Within revTPSS, NbWMo2Si2Ge6 (Imm2) is found to have a DOS near EF (about ±0.4 eV) of 0.293 states/eV per atom.

Copper at the silver position (4-fold site) in Ag3PdBa2Sb4 (P-4m2) (1 in every 12 substituted) was studied in r2SCAN, where its DOS near EF (about ±0.4 eV) equals 0.408 states/eV per atom.

A (010)-oriented film of RuTa5 (around 14 Å thick, {110} surface in the parent cubic setting, substitutional Hf on the outermost Ta sites) was studied in LDA, where its work function Φ equals 4.73 eV.

Within r2SCAN, a neutral cesium vacancy in TiNaCs2F6 (Fm-3m) (30 atoms per supercell) is found to have a DOS near EF (about ±0.4 eV) of 0.160 states/eV per atom, a spin polarization P close to the Fermi level of 99.76 %, a total spin moment per cell of 2.001 μ_B and a highest spin moment of any atom of 0.746 μ_B.

Within r2SCAN, MoTiN (P4/nmm) is found to have a DOS near EF (about ±0.4 eV) of 0.530 states/eV per atom, a G_VRH of 135.3 GPa, an E_VRH of 346.0 GPa, a C11 of 454.8 GPa, a C12 of 108.9 GPa and a C13 of 184.3 GPa.

ordered Ni5Al0.5Ga0.5As (I4/mmm) was studied in PBEsol, where its incompressibility equals 194 GPa.

VSc2AsO8 (I-4m2) was studied in TPSS, where its strong optical absorption onset E_onset at 10 μm⁻¹ equals 3.658 eV, its 589 nm reflectivity equals 15.98 %, its refractive index n (λ = 589 nm) equals 2.332, its extinction coefficient at 589 nm equals 0.000, its refractive index n (λ = 193 nm) equals 2.392 and its extinction coefficient at 193 nm equals 1.554.

A neutral S-on-Cu antisite in Cu2STe (I-42d) (32-atom cell) was studied in r2SCAN, where its largest atomic shift in the host crystal equals 0.686 Å.

Carbon at the nitrogen position (next to 4 Al) in Al3Ga2N4P (I-4m2) (1 in every 20 substituted) was studied in r2SCAN, where its unit-cell parameter a equals 3.264 Å, its length of lattice vector c equals 23.03 Å, its average bond length at the dopant site (4 nearest neighbors) equals 1.925 Å and its relative change in mean atomic volume equals 0.473 %.

Within HSE06, niobium at the aluminum position in AlPd (P2_13) (1 in every 16 substituted) is found to have a DOS near EF (about ±0.4 eV) of 0.158 states/eV per atom.

The (010) surface of Ca2ZrO4 (Pbam) (9.8 Å film) was studied in WC, where its EA equals 1.00 eV.

Within HSE06, zinc at the indium position (site 2 of 6) in ordered In0.75Ga0.25P (R3m) (1 in every 18 substituted) is found to have a calculated maximum bandgap in the neighbourhood of the Fermi energy of 1.190 eV and a calculated energy of the lowest unoccupied state relative to the highest occupied state of 0.000 eV. As measured, In0.75Ga0.25P (P63mc) has a band gap of 1.6 eV (nanostructure, 10 K, photoluminescence assigned to band-to-band emission).

Within LDA, Ir2NbTiY (I-4m2) is found to have a calculated Eg of 0.00 eV.

ReNa2RbO4 (I-4) was studied in SCAN+rVV10, where its calculated Eg equals 2.24 eV.

WRb2ClI4Br (I4mm) was studied in optB88-vdW (remark: doubtful: it includes the strain energy of another functional's geometry), where its mixing energy relative to Rb2WClBr5 and Rb2WClI5 in the I4mm structure equals -1.798 meV per atom.

Al substituting for Sn (14-fold site) in Nb4Sn3 (I4/mmm) (1 in 15) was studied in rev-vdW-DF2 (remark: doubtful: it includes the strain energy of another functional's geometry), where its substitution energy E_sub equals -0.25 eV.